DFT results

At the MACE-MPA-0 (machine-learned potential) level, Pb3SeTe2 (110) [No. 139] (12.7 Å slab) shows a surface energy γ of 0.1 J/m2.
At the GGA-PBE level, VTiO4 [No. 65] shows a mean atomic volume of 10 Å^3/atom.
According to GGA-PBEsol, delafossite RhCuO2 (10-10) [No. 166] (3.5 Å slab) has an E_vac − EF of 5.4 eV.
According to r²SCAN, Cu2O (111) [No. 224] (7.2 Å slab) has a surface energy γ of 1.0 J/m2.
At the PET-OMat-S (machine-learned potential) level, Al2Ag3Ni3 [No. 25] shows a G_VRH of 35.17 GPa and a modulus of elasticity (Hill average) of 96.85 GPa.
According to GGA-PBE, the (11-20) surface of PtSb2 [P-3m1] (5.9 Å film) has an electronic density of states near the Fermi level (within about 0.2 eV) of 0.547 states/eV per atom.
According to rev-vdW-DF2, TiSe (10-10) [No. 194] (5.8 Å slab) (remark: doubtful: it includes the strain energy of another functional's geometry) has a surface energy γ of 0.9 J/m2.
According to GGA-PBE, NiFe2 (110) [No. 139] (8.8 Å slab) has a surface energy γ of 2.3 J/m2.
At the GGA-PBEsol level, B2 CsCl (110) (14.4 Å slab) shows an EA of 1.0 eV.
At the r²SCAN level, FeB-type LaSi (010) (4.0 Å slab) shows a surface energy γ of 0.9 J/m2.
At the WC level, neutral Va_{N} (site 4 of 6) in Al2Ga3InN6 [No. 156] (36-atom supercell, elemental reference states) (remark: doubtful: it includes the strain energy of another functional's geometry) shows an energy of formation of 4.4 eV.
According to PET-OMAD-S (machine-learned potential), Bi substituting for Mo in TiMoSe4 [P-6m2] (1 in 4) (remark: doubtful: it includes the strain energy of another functional's geometry) has an energy of substitution of 4.1 eV.
At the DFT-LDA level, ordered HgSe0.8Te0.2 (100) [No. 119] (6.6 Å slab) (remark: doubtful: it includes the strain energy of another functional's geometry) shows a surface energy γ of 0.3 J/m2.
According to r²SCAN, a two-dimensional structure of ordered Sn0.5Ge0.5Te1.5Se0.5 has a formation energy of 0.0 eV per atom.
According to r²SCAN, the (11-20) surface of Ge3C [P-6m2] (3.6 Å film) (remark: doubtful) has an electronic density of states near the Fermi level (within about 0.2 eV) of 0.365 states/eV per atom.
At the GGA-PBEsol level, TaAlO4 (001) [No. 12] (18.4 Å slab) shows a computed minimum vertical band gap of 3.946 eV.
At the GGA-PBEsol level, Hg2MgS2Se (11-20) [No. 156] (6.3 Å slab) shows a surface energy γ of 0.4 J/m2.
At the r²SCAN level, Sb_{Ge} (site 1 of 6) in Ge6Si [No. 2] (substitution level 1/24) (remark: doubtful: it includes the strain energy of another functional's geometry) shows an energy of substitution of 1.0 eV.
Experiment gives bulk BiSeI (Pnma) an optical gap of 1.28 eV (optical absorption). According to HSE, BiSeI (010) [No. 62] (6.3 Å slab) has a computed E_gap of 2.1 eV.
Measurements on RhGe (Pnma) find a volume of 15.01 Å³/atom (diffraction). At the PET-OMat-S (machine-learned potential) level, MnP-type RhGe shows a mean atomic volume of 16 Å^3/atom.
At the GGA-PBEsol level, neutral Va_{Ga} in GaInO3 [No. 148] (supercell size: 40 atoms) shows a total magnetization of the cell of 2.999 μ_B and a largest local magnetic moment (spin contribution) of 0.374 μ_B.
According to GGA-PBE, Au2P3 [No. 12] has a computed energy gap between occupied and unoccupied states of 0.000 eV.
As measured, Sb2Se3 (orthorhombic, Pbnm setting, Pnma) has an ionisation energy of 5.13 eV ((100) face, XPS valence band edge and secondary electron cut-off). At the HSE06@PBE level, a two-dimensional structure of Sb2Se3 [No. 62] (4-layer slab) shows an IP of 5.3 eV.
According to GGA-PBE, NiPdCoMn (110) [No. 25] (8.6 Å slab) has a surface energy γ of 1.6 J/m2.